## tetragonal rutile SnO2
r²SCAN+rVV10 results
calculated minimum direct band gap: 1.81 eV
lab value: band gap 3.6 eV (300 K, optical)

## tetragonal ScPaC2 (I4_1/amd, No. 141)
r2SCAN results
compression modulus: 160 GPa

## tetragonal ordered Cs0.5Rb0.5AuI3 (I-4m2, No. 119)
HSEsol results
average volume per atom: 40.3 A^3/atom

## cubic W2EuNaO6 (Fm-3m, No. 225)
r2SCAN results
net magnetic moment μ: 0.69 μB per atom

## tetragonal Ru4CaGe4Sb2 (I-42m, No. 121), spin-paired calculation
r2SCAN results
ρ_calc: 7.92 g/cm³
E_coh: 4.75 eV per atom

## MnMoO4 (I41/a)
r²SCAN+U+rVV10 results
net magnetic moment μ: 0.00 μB per atom

## tetragonal SnCdTl2Se4 (I-42m, No. 121), start: r²SCAN
GW (G₀W₀@r²SCAN) results
calculated Eg: 1.54 eV
lab value: band gap 1.39 eV (optical)

## monoclinic KScS2O8 (Cm, No. 8)
PBE0 results
average volume per atom: 14.5 A^3/atom